Calculated properties

zinc-blende AlP (space group F-43m) / PBEsol / cell parameter a: 5.468 Å / density ρ: 2.355 g/cm³ / average nearest-neighbor distance: 2.368 Å / P–neighbour distance averaged over the 4 closest atoms: 2.368 Å; vs experimental value: a = 5.45 Å (300 K), density = 2.4 g/cm³ (cubic, 300 K)
HgMgSe2 (space group R3m) / mBJ / computed bandgap: 1.17 eV
Al$_{2}$PSb (space group #115) / PET-OMAD-S (machine-learned potential) / K$_{0}$: 65 GPa
stishovite (SiO$_{2}$) (space group #136), uniaxial strain ε = -2.4% along [110] / PBEsol / mean transverse normal strain: 0.272 %
NbWCo$_{6}$ (space group #187) / PBEsol / D(E) averaged from about 0.2 eV below to about 0.2 eV above E$_{F}$: 0.952 states/eV per atom / modulus of rigidity (Hill average): 146.3 GPa / VRH-averaged elastic modulus E: 375.6 GPa / elastic tensor component C$_{11}$: 491.8 GPa / elastic tensor component C$_{12}$: 200.1 GPa / elastic tensor component C$_{13}$: 167.8 GPa
lonsdaleite Si, sheared by +1.5% between the [1$\bar{1}$00] and [11$\bar{2}$0] axes / modified Tersoff (force field) (remark: without LO-TO splitting) / maximum zone-center phonon frequency (no LO-TO splitting): 618 1/cm; vs experimental value: unstrained Si (4-layer polytype, P63/mmc): highest zone-centre phonon = 516 cm⁻¹ (powder, Raman at room temperature)
alpha-Zr (space group #194), pressure: 6 GPa / r²SCAN / V/N: 22.2 Å³ per atom; vs experimental value: Zr (P63/mmc) at ambient pressure: volume = 23.28 Å³/atom (diffraction)
double perovskite Cs$_{2}$NaYBr$_{6}$ / PBEsol / K$_{0}$: 18 GPa
CsCl-type CoAl, biaxially strained by +2.25% in the (111) plane / BLYP / D(E) averaged from about 0.2 eV below to about 0.2 eV above E$_{F}$: 0.514 states/eV per atom / Fermi-surface average of v$_{F}$: 2.872 10⁵ m/s / Drude plasma energy ħω_p averaged over directions: 3.900 eV / ab-plane unscreened plasma frequency: 3.905 eV / Drude ħω_p (c-axis component): 3.891 eV / direction-averaged ρλ: 17.10 10⁻¹⁶ Ω m²
Rh (space group #225), pressure: 5 GPa / LDA / computed bandgap: 0.00 eV; vs experimental value: Rh (Fm-3m) at ambient pressure: band gap = 0 eV (a metal, no gap)
tetragonal BaO2 (space group I4/mmm) / PBE+D3 / modulus of rigidity (Hill average): 35.65 GPa / VRH-averaged elastic modulus E: 90.96 GPa / elastic tensor component C$_{11}$: 132.0 GPa / elastic tensor component C$_{12}$: 55.22 GPa / elastic tensor component C$_{13}$: 29.07 GPa
gamma-TiAl (space group P4/mmm), +2% uniaxial strain along [110] / PBEsol / λ: 0.446 / electron mean free path (EMFP) at room temperature: 4.950 nm
CaCu5-type LaCu$_{5}$ (space group #191) / PBEsol / enthalpy of formation: -0.13 eV/atom; vs experimental value: formation enthalpy = -75.7 kJ/mol (298 K)
LaCu2 (space group P6/mmm), at 10 GPa / PBEsol / volumetric strain: -10.58 %
zinc-blende TiC (space group F-43m) / r²SCAN / computed bandgap: 0.69 eV
antifluorite Na$_{2}$Te / PBEsol / K$_{0}$: 20 GPa